Simulation summary

EAM (force field) predicts that AlMo₂W (Ama2, orthorhombic) has a B0 of 248 GPa.
r2SCAN gives CoFe₂ (P3̄m1, trigonal) (+1.5% biaxial strain in the (0001) plane) a net magnetic moment μ of 2.43 Bohr magnetons per atom.
r2SCAN+SOC predicts that P₂TaV (P3̄m1, trigonal) (on the lattice of VWP2) has a N(E) within ~0.2 eV of EF of 0.431 states/eV per atom.
In experiments on KInSe2 (C2/c), the band gap is 2.71 eV (film, UV/visible spectroscopy). DD-r2SCANH predicts that KInSe2 (P-3m1) (on the lattice of KScSe2) has a calculated Eg of 2.66 eV.
r2SCAN predicts that LuO₈ScTa₂ (P2, monoclinic) has a me* of 1.80 mₑ.
optB88-vdW predicts that RhVZn (P4/nmm, tetragonal) has a N(E) within ~0.4 eV of EF of 0.701 states/eV per atom.
PBEsol predicts that pyrite-type platinum pernitride (+0.75% uniaxial strain along [001]) has an E_strained − E_unstrained of 1.191 meV/atom and a uniaxial normal stress (compression negative) of 5.466 GPa.
r2SCAN gives ordered In₀.₂₅Ga₀.₂₅Al₀.₅P (P4̄2m, tetragonal) (+0.8% uniaxial strain along [001]) an E_strained − E_unstrained of 0.360 meV/atom and a uniaxial normal stress (compression negative) of 0.694 GPa.